Simulation summary

NaBiS2 (sodium bismuth sulfide) (R-3m, No. 166), biaxially strained by +0.8% in the (0001) plane / HSE06@PBE / theoretical minimum direct band gap 2.212 eV [experimental value: NaBiS2 (alloy, Fm-3m): band gap = 1.4 eV (nanostructure, optical absorption)]
CO6Si2 (C2, No. 5), -1.2% uniaxial deformation along [010] / GW (G0W0@PBE) / theoretical bandgap energy 9.44 eV
In4SSe3 (P3m1, No. 156) / MACE-MPA-0+D3(BJ) (machine-learned potential) / Hill shear modulus 16.11 GPa / E_Hill 40.77 GPa / second-order elastic constant C11 70.04 GPa / second-order elastic constant C12 26.55 GPa / second-order elastic constant C13 10.31 GPa / second-order elastic constant C33 41.28 GPa
PbSi4C4Sn (P3m1), +1.6% biaxial strain in the (0001) plane / LDA / atomic volume 14.5 A^3/atom
BeLiP (P4/nmm, No. 129) / LDA / theoretical bandgap energy 1.08 eV
YIn2GaN4 (Cm) / PBE / lowest Γ-point phonon frequency excluding acoustic modes (imaginary reported as negative) 85.92 cm⁻¹
PtPdSi2 (P21/m), -3% biaxial strain in the (010) plane / r2SCAN / near-Fermi-level density of states (DOS, window half-width ≈ 0.2 eV) 0.196 states/eV per atom / energy difference ΔE with respect to the unstrained lattice 20.86 meV/atom / direction-averaged in-plane stress σip (positive for tension) -7.877 GPa
AsGa4P3 (Cm, No. 8) / PBE / theoretical bandgap energy 1.02 eV [experimental value: GaP0.75As0.25 (alloy, F-43m): band gap = 2.12 eV (300 K, indirect, single-crystal epitaxial film, optical measurement)]